Simulation summary

La2Zn5Sn (Amm2) was studied in r2SCAN+rVV10, where its volume equals 21 Å³ per atom. In experiments on La2Zn5Sn (Cmcm), the volume is 21.76 Å³/atom (200 K, diffraction).
Ba2NiWO6 (Fm-3m) was studied in r2SCAN+U+rVV10, where its volume equals 13 Å³ per atom. In the lab, Ba2NiWO6 (Fm-3m) shows a volume of 13.11 Å³/atom (diffraction).
Bi7AlV24O72 (C2) was studied in DFT (r2SCAN), where its volume equals 15 Å³ per atom.
Within DFT (r2SCAN), NbIrZn (Pnma) is found to have a volume of 16 Å³ per atom.
ZnGa2GeN4 (I-42m) was studied in hybrid DFT (HSE06), where its volume equals 11 Å³ per atom.
Within DFT (r2SCAN), Ag2Nb4O11 (Cc) is found to have a volume of 12 Å³ per atom. Measurements on Ag2Nb4O11 (Cc) find a volume of 12.12 Å³/atom (diffraction).
NdCuOTe (P4/nmm) was studied in r2SCAN+rVV10, where its volume equals 20 Å³ per atom.
Sr2CdSbP (Cmc21) was studied in DFT (r2SCAN), where its volume equals 30 Å³ per atom.
ScZn2Ge2 (P-3m1) was studied in DFT (r2SCAN), where its volume equals 19 Å³ per atom.
Within r2SCAN+rVV10, Ba3ZnO4 (I4/mcm) is found to have a volume of 18 Å³ per atom.
Sc2AgIn (Fm-3m) was studied in DFT (r2SCAN), where its volume equals 21 Å³ per atom.
Ag2MgSiS4 (I-42m) was studied in r2SCAN+rVV10, where its volume equals 21 Å³ per atom.